formula; space group; case; method; remark; result; expt.
CsRbS; P63/mmc; -; PBEsol; without LO-TO splitting; ω_max(Γ) 163 cm⁻¹; -
rhombohedral SbAsN₆; R3, no. 146; -; PBEsol; doubtful; static dielectric constant 15.7; -
monoclinic MgGeP₂O₈; C2/m, no. 12; uniaxially strained by -1% along [001]; r2SCAN; -; average volume per atom 10.4 Å3/atom; -
K2Be2PAs; P-6m2; -; PET-OMat-S (machine-learned potential); -; average volume per atom 22.1 Å3/atom; -
monoclinic CsGaTe₂; C2/c, no. 15; using the CsGaSe₂ cell parameters; HSE06; -; calculated minimum direct band gap 2.023 eV; -
tetragonal Mg₅Co; P4/mmm, no. 123; -; EAM (force field); doubtful: it relaxed to a cell whose proportions differ from the given one's by over 8%; "C44 27.99 GPa; VRH Poisson's ratio 0.315; longitudinal sound speed in the polycrystalline material 5.297 km/s; transverse elastic wave velocity in the polycrystal 2.754 km/s; θD from the mean sound velocity 334.1 K"; -
Na2TeCl4I2; I4/m; -; HSE06; -; calculated band gap 1.67 eV; -
MgNi2AsP; Fmm2; -; OFR2; -; average volume per atom 14.1 Å3/atom; -
trigonal ZrNi₂P₂; P3̄m1, no. 164; -; PBEsol; -; "VRH shear modulus G 75.39 GPa; modulus of elasticity (Hill average) 197.8 GPa; C11 273.3 GPa; C12 111.8 GPa; C13 131.7 GPa; C33 281.6 GPa"; -
tetragonal CoPt₄Ni; P4/mmm, no. 123; uniaxially strained by +2.25% along [100], zero transverse strain; PBEsol+DMFT; -; calculated band gap 0.00 eV; -
CoAlF6; R-3; -; PBEsol; -; average volume per atom 11.5 Å3/atom; -
BaSrAl2Ga2O8; P-3; +1% biaxial strain in the (0001) plane; PBEsol; -; calculated band gap 3.51 eV; -
monoclinic ordered PbSe₀.₈Te₀.₂; C2/m, no. 12; uniaxially strained by +0.75% along [001]; HISS; -; average volume per atom 30.2 Å3/atom; -
tetragonal Ca₂CrMoO₈; I4̄m2, no. 119; -; r2SCAN; -; K0 81 GPa; -
anticotunnite Li₂S; -; (100) biaxial strain, ε = -1.5%; r2SCAN; -; "ΔE vs. the undeformed cell 2.155 meV/atom; half-trace of the in-plane stress tensor (compression negative) -1.661 GPa"; -
Zr3HfCu2; P4/mmm; -; LDA; -; average volume per atom 17.9 Å3/atom; -
orthorhombic ordered Sc₀.₇₅Ga₀.₂₅N; Pmmm, no. 47; -; HSE06; -; calculated band gap 1.59 eV; -
rhombohedral alite (Ca₃SiO₅); -; uniaxially strained by -0.5% along [0001]; HSE06; -; calculated minimum direct band gap 4.804 eV; -
orthorhombic AgAlSeTe; I2₁2₁2₁, no. 24; -; PBEsol; -; calculated minimum direct band gap 0.958 eV; -
triclinic La₂Au₂S₅O; P1, no. 1; -; r2SCAN; -; "harmonic mean of the directional hole effective masses 1.569 m0; highest Γ-point phonon frequency of the simulation cell 411.3 cm⁻¹; mixing energy relative to LaAuO₃ and LaAuS₃ in the P21/m structure 37.28 meV/atom"; -
InAlN2; R-3m; +3.6% biaxial strain in the (0001) plane, other dimensions held; HSE06; -; calculated minimum direct band gap 2.717 eV; Al0.5In0.5N (alloy, wurtzite, P63mc): optical gap = 2.56 eV (film, sputtered on sapphire, degenerate n-type 10^20-10^21 cm-3, Burstein-Moss shifted)
monoclinic InAuI₂; C2/m, no. 12; uniaxially strained by -0.5% along [100]; PBEsol; -; average volume per atom 37.6 Å3/atom; -
rhombohedral MoBr₃; R3̄c, no. 167; -; LDA; "not the ground state; doubtful"; average volume per atom 23.2 Å3/atom; MoBr3 (Pmmn): volume = 28.53 Å³/atom (diffraction)
orthorhombic MgCd₂S₃; Immm, no. 71; [010]–[001] shear strain: +1.5%; HSE06; -; calculated minimum direct band gap 1.699 eV; -
orthorhombic Ga₂Al₂N₃As; Pmm2, no. 25; -; mTASK; -; calculated band gap 0.00 eV; -
tetragonal Fr₂PIBr₄; I4mm, no. 107; -; LDA+SOC; -; average volume per atom 37.3 Å3/atom; -
Ga2AlN2As; P3m1; -; PBEsol; -; "DOS within ~0.2 eV of EF 0.186 states/eV per atom; free-carrier plasma energy averaged over all directions 3.416 eV; ħω_p,ab 3.614 eV; directionally averaged resistivity–mean free path product 27.35 10⁻¹⁶ Ω m²; basal-plane ρλ 25.53 10⁻¹⁶ Ω m²"; -
rhombohedral Zr₂PdN; R3̄m, no. 166; using the Ti₂PdN cell parameters; r2SCAN; -; ρ(300 K) 26.2 μΩ-cm; -
HfPt5; Cmmm; -; SevenNet-0 (machine-learned potential); -; frequency of the lowest Γ-point optical mode (negative values denote imaginary frequencies) 43.69 cm⁻¹; -
monoclinic RbCu₂AgTeSe; Cm, no. 8; -; MS2; doubtful: it includes the strain energy of another functional's geometry; E_f -0.30 eV per atom; -
tetragonal Ga₅NAs₄; I4̄, no. 82; -; r2SCAN; -; harmonic mean of the directional hole effective masses 0.144 m0; -
tetragonal Sr₂Sc; I4/mmm, no. 139; -; HSE06; -; average band velocity magnitude at EF 2.142 10⁵ m/s; -